According to r2SCAN, B2 rhodium aluminide has an E_form of -1.2 eV atom⁻¹. Measurements on it find a formation enthalpy of -212.7 kJ/mol (powder, direct synthesis calorimetry).

According to LDA, intermetallic CaSn in Cmcm has an E_form of -0.8 eV atom⁻¹. Experiment gives CaSn (Cmcm) a formation enthalpy of -38 kcal/mol (298 K).

According to PBE, the tungsten molybdenum carbide WMoC in I4̄m2 has a DOS within ~0.2 eV of EF of 0.409 states/eV per atom.

At the PBEsol level, the lithium aluminum germanide LiAlGe in I4₁md shows an E_form of 0.0 eV atom⁻¹.

According to PBEsol, low quartz (silicon(IV) oxide) has a lowest ω_opt(Γ) (< 0 if imaginary) of 120.6 1/cm, a lattice thermal conductivity at 300 K, averaged over x, y and z of 5.539 W m-1 K-1, an in-plane (⊥ c) lattice thermal conductivity at 300 K of 4.192 W m-1 K-1, a c-axis κ_lat at 300 K of 8.233 W m-1 K-1 and a directionally averaged lattice thermal conductivity at 300 K without isotope scattering of 5.550 W m-1 K-1. Experiment gives it a thermal conductivity of 7.6 W/(m K) (quartz, 293 K), a thermal conductivity of 7.44 W/(m K) (quartz, single crystal, in the basal plane, 255.4 K) and a thermal conductivity of 8.8 W/(m K) (α-quartz, single crystal, along c, 350 K).

At the LDA level, cubic trilithium antimonide shows a cell volume per atom of 16 Å3/atom. As measured, it has a volume of 17.64 Å³/atom (diffraction).

According to PBE+SOC, intermetallic AuCuIn in F4̄3m (remark: doubtful: it includes the strain energy of another functional's geometry) has an E_form of 0.0 eV atom⁻¹.

At the RPBE level, ordered Sc₀.₅Ga₀.₅N in P3m1 (under 10 GPa pressure) shows a cell volume per atom of 13 Å3/atom.

According to LDA, the indium gold palladium germanide InAuPdGe in P3m1 has a DOS within ~0.2 eV of EF of 0.411 states/eV per atom and a Fermi velocity averaged over the Fermi surface of 8.219 10⁵ m/s.

According to PBEsol, L12 scandium trialuminide has a DOS within ~0.2 eV of EF of 0.326 states/eV per atom, a G_VRH of 73.52 GPa, a polycrystalline Young's modulus (Hill) of 174.0 GPa, an elastic constant C11 of 185.3 GPa, an elastic constant C12 of 44.66 GPa and an elastic constant C44 of 75.73 GPa. In the lab, ScAl3 (Pm-3m) shows a shear modulus of 68 GPa and a Young's modulus of 166 GPa (L1_2, 298 K).

According to PET-MAD-S 1.6+D3(BJ) (machine-learned potential), Cd₃STe₂ in I4̄m2 has an E_form of -0.6 eV atom⁻¹.

According to LAK, magnesium aluminium oxide spinel (-1% [001] uniaxial strain) has an effective mass of electrons of 0.39 m_0.